ThCu2 (P6/mmm): calculated and measured properties

Volume
- measured: 19.29 Å³/atom (diffraction)
- calculated, MACE-MPA-0 (machine-learned potential): 19.71 Å³/atom
- calculated, LDA: 18.02 Å³/atom
- calculated, rVV10: 19.92 Å³/atom
- calculated, r2SCAN: 19.19 Å³/atom
- calculated, PET-OMat-S (machine-learned potential): 19.37 Å³/atom
- calculated, r2SCAN+rVV10: 18.9 Å³/atom
- calculated, PET-MAD-S 1.6 (machine-learned potential): 19.67 Å³/atom
- calculated, PBE: 19.5 Å³/atom
- calculated, PBEsol: 18.58 Å³/atom

Lattice constant c
- measured: 3.472 Å (diffraction)
- measured: 3.45 Å (AlB2 type)
- measured: 3.496 Å (C32)
- calculated, r2SCAN: 3.487 Å
- calculated, PBEsol: 3.407 Å

Lattice constant a
- measured: 4.37 Å (diffraction)
- calculated, r2SCAN: 4.364 Å
- calculated, PBEsol: 4.347 Å